[vdW-DF2] tetragonal PdSe in P42/mbc: ΔH_f = -0.30 eV per atom
[PBEsol] CuSe3Br in Pmna: isotropic shear modulus = 11.2 GPa, effective isotropic Young modulus Y = 28.4 GPa, Poisson's ratio of a randomly oriented polycrystal = 0.272, second-order elastic constant C11 = 74.8 GPa, second-order elastic constant C12 = 10.4 GPa, second-order elastic constant C13 = 21.3 GPa
[rVV10] eulytine-type Bi4Ge3O12: atomic volume = 15.8 Å³ per atom; vs experimental value: volume = 15.34 Å³/atom (diffraction)
[r²SCAN+D3] MgAl2O4 spinel in Fd-3m: static relative permittivity = 7.8; vs experimental value: static permittivity = 8.4 (spinel, single crystal, 298 K, at 1 MHz)
[HSE06] α-BeCl2 in Ibam: ΔH_f = -1.56 eV per atom; vs experimental value: formation enthalpy = -494 kJ/mol (SiS2 type)
[r²SCAN+D3] rock-salt BaS in Fm-3m: atomic volume = 32.7 Å³ per atom; vs experimental value: volume = 32.58 Å³/atom (diffraction)
[OFR2] tetragonal Heusler Rh2FeSn: atomic volume = 14.7 Å³ per atom
[vdW-DF2] Ti3AlC2 in P63/mmc: bulk modulus = 141 GPa; vs experimental value: bulk modulus = 156 GPa (MAX phase)
[r²SCAN0] dolomite CaMg(CO3)2: second-order elastic constant C33 = 121 GPa, second-order elastic constant C44 = 44.6 GPa, second-order elastic constant C66 = 73.8 GPa; vs experimental value: C33 = 113 GPa (dolomite, 298 K), C44 = 39.8 GPa (ultrasonic)
[HSEsol] Fe3Al2Si4 in Cmcm: magnetic moment per atom = 0.00 Bohr magnetons per atom
[SCAN] PbCrO4 in P21/c: isotropic shear modulus = 22.1 GPa, effective isotropic Young modulus Y = 57.9 GPa, Poisson's ratio of a randomly oriented polycrystal = 0.309, second-order elastic constant C11 = 115 GPa, second-order elastic constant C12 = 22.7 GPa, second-order elastic constant C13 = 31.4 GPa
[rev-vdW-DF2] monoclinic Na7Co2O6 in C2/c (remark: in its own antiferromagnetic order): magnetic moment per atom = 0.00 Bohr magnetons per atom
[vdW-DF-cx] D022 TaPd3 in I4/mmm: magnetic moment per atom = 0.00 Bohr magnetons per atom
[r²SCAN+rVV10] alpha-quartz-type GaAsO4 in P3121: ΔH_f = -1.69 eV per atom; vs experimental value: formation enthalpy = -240.6 kcal/mol, or -1.739 eV/atom (298 K)
[revPBE] monoclinic KB3O5 in P21/c: lattice constant a = 9.803 Å, unit-cell edge length b = 6.786 Å, c lattice constant = 21.568 Å, interaxial angle β = 93.73 °
[PBEsol, at 300 K with vibrations, on the crystal relaxed again in that] galenobismutite (PbBi2S4): atomic volume = 24.8 Å³ per atom; vs experimental value: volume = 24.86 Å³/atom (diffraction)
[HSE06] spinel ZnGa2O4: lattice constant a = 8.345 Å; vs experimental value: a = 8.338 Å (Rietveld refinement of powder diffraction)
[QSGW] monoclinic Na2ZnGe2S6 in Cc, geometry optimized with r2SCAN: calculated minimum direct band gap = 4.81 eV; vs experimental value: band gap = 3.25 eV
[PBE+D3] tetragonal CoTa2O6 in P42/mnm (remark: D3 may have made this false): high-frequency dielectric constant = 6.72
[optB86b-vdW] graphite (C) in P63/mmc: atomic volume = 8.8 Å³ per atom; vs experimental value: volume = 8.82 Å³/atom (diffraction)
[vdW-DF2] D022 VNi3 in I4/mmm: atomic volume = 12.0 Å³ per atom; vs experimental value: volume = 11.31 Å³/atom (diffraction)
[PBEsol] cubic Na in Im-3m: lattice constant a = 4.171 Å; vs experimental value: a = 4.29 Å (bcc, 298 K)
[BEEF-vdW, with its ensemble's spread] CaNb2O6 in Pbcn: ΔH_f = -2.90 eV per atom; vs experimental value: formation enthalpy = -2664 kJ/mol (powder, 298.15 K)
[PBE0] rhombohedral Rh2O3 in R-3c: atomic volume = 10.4 Å³ per atom
[PBE] cubic Gd2O3: lattice constant a = 10.858 Å; vs experimental value: a = 10.813 Å
[r²SCAN0] monoclinic BaGa2Ge2O8 in P21/c: atomic volume = 15.6 Å³ per atom; vs experimental value: volume = 15.61 Å³/atom (diffraction)
[revTPSS] Tl2O in R-3m: atomic volume = 22.5 Å³ per atom; vs experimental value: volume = 22.51 Å³/atom (diffraction)
[PBE] Ti2AlN MAX phase: isotropic shear modulus = 118 GPa, effective isotropic Young modulus Y = 283 GPa, Poisson's ratio of a randomly oriented polycrystal = 0.197, second-order elastic constant C11 = 310 GPa, second-order elastic constant C12 = 67.9 GPa, second-order elastic constant C13 = 89.9 GPa; vs experimental value: shear modulus = 112 GPa (ultrasonic pulse echo), Young's modulus = 285 GPa (211 MAX phase), Poisson's ratio = 0.18 (MAX phase, hexagonal)
[RPBE] triclinic Cs2In2(Te4O10)(TeO3)2 in P-1: lattice constant a = 5.960 Å, unit-cell edge length b = 8.439 Å, c lattice constant = 11.673 Å, unit cell angle ∠(b, c) = 78.79 °, interaxial angle β = 89.90 °, lattice angle γ = 73.54 °
[B3LYP] Ba2ZnWO6 in Fm-3m: static relative permittivity = 48.0; vs experimental value: static permittivity = 29.1 (ceramic, at 6.8 GHz, sintered at 1330 C)
[PET-MAD (a learned potential that was trained on r²SCAN), at its own relaxed structure and not DFT's] Heusler Pd2HfAl: ΔH_f = -0.83 eV per atom
[B3LYP] Mg3Sb2 in P-3m1: lattice constant a = 4.607 Å, c lattice constant = 7.339 Å; vs experimental value: a = 4.582, c = 7.243 Å (α, La2O3 type)